DFT results

GaAs, (110) film, about 10 Å thick; LDA; calculated smallest direct gap: 0.810 eV
orthorhombic ordered Mg₀.₅Zn₀.₅O [Pmc2₁]; HSE06@PBE; calculated smallest direct gap: 3.869 eV [experiment: Mg0.5Zn0.5O (alloy, P63mc): band gap = 4.5 eV (film)]
monoclinic ordered Hf₀.₅Zr₀.₅O₂ [P2₁/m], (010) facet, 7.2 Å film; PBEsol; calculated smallest direct gap: 3.619 eV
monoclinic Al₃PAsSb [Cm], (010) facet, 4.1 Å film; HSE06@PBE; calculated smallest direct gap: 2.635 eV
orthorhombic PbSnO₂ [Imma], (110) facet, 5.9 Å film; HSE06@PBE; calculated smallest direct gap: 2.689 eV
monoclinic SnSSe [P2₁/m]; HSE06+D3(BJ); calculated smallest direct gap: 1.574 eV
trigonal PtS₂ [P-3m1], ultrathin sheet, 3 layers; LDA; calculated smallest direct gap: 1.041 eV
trigonal In₃P₂As [P3m1], (11-20) facet, 6.4 Å film; B3LYP; calculated smallest direct gap: 1.969 eV
monoclinic ordered Sn₀.₅Ge₀.₅Te [Cm], (010) facet, 6.4 Å film; HSE06; calculated smallest direct gap: 0.841 eV
ScBiSb2Te6 [Cm], sheet, 1 layer; HSE06; calculated smallest direct gap: 1.567 eV
MgZn3O4 [Cm]; HSE06@PBE; calculated smallest direct gap: 3.127 eV [experiment: MgZn3O4 (alloy, P63mc): band gap = 3.83 eV (film, optical absorption)]
monoclinic ordered MoSe₁.₂₅S₀.₇₅ [Cm], ultrathin sheet, 1 layer; r²SCAN+rVV10; calculated smallest direct gap: 1.650 eV
hexagonal Na3Sb [P63/mmc]; LDA; calculated smallest direct gap: 0.360 eV [experiment: band gap = 1.1 eV (hexagonal, Na3As type, n-type)]
hexagonal-diamond Ge [P6₃/mmc], (11-20) facet, 8.0 Å film, hydrogen-capped; PBEsol; calculated smallest direct gap: 1.624 eV
rhombohedral InAlSe₃ [R3c], (11-20) facet, 6.6 Å film; PW91; calculated smallest direct gap: 0.741 eV
rhombohedral Al₂CTe [R3m], (11-20) facet, 5.5 Å film; HSE06@PBE; calculated smallest direct gap: 0.934 eV
trigonal Al₃P₂As [P3m1], (11-20) facet, 5.9 Å film; HSE06; calculated smallest direct gap: 1.122 eV
tetragonal ordered Sc₀.₅Al₀.₅N [P4/mmm]; PBE; calculated smallest direct gap: 0.699 eV
monoclinic Zn₄S₂SeTe [Cm], (010) facet, 4.0 Å film; LDA; calculated smallest direct gap: 2.614 eV
MgTa2O6 [P42/mnm]; PBE; calculated smallest direct gap: 2.896 eV [experiment: optical gap = 4.28 eV (at an unstated temperature, from the absorption edge in transmission, on a single crystal)]
CuPt-ordered GaP₀.₅As₀.₅, (11-20) facet, 6.0 Å film; PBE; calculated smallest direct gap: 0.682 eV [experiment: GaP0.5As0.5 (alloy, F-43m): smallest direct gap = 2.04 eV (polycrystal, 1e+17 carriers per cm³, 300 K, electroreflectance)]
hexagonal BP [P6₃/mmc], ultrathin sheet, 3 layers; HSEsol; calculated smallest direct gap: 0.481 eV [experiment: BP (F-43m): smallest direct gap = 4.25 eV (film, photo- and electroreflectance)]
monoclinic ordered Hf₀.₅Ti₀.₅O₂ [P2₁/m], (010) facet, 7.3 Å film; HSEsol; calculated smallest direct gap: 5.120 eV
Ga2S3 [Imm2], (110) surface, 13.7 Å film; HSE06; calculated smallest direct gap: 3.507 eV [experiment: bulk Ga2S3 (Cc): band gap = 2.8 eV]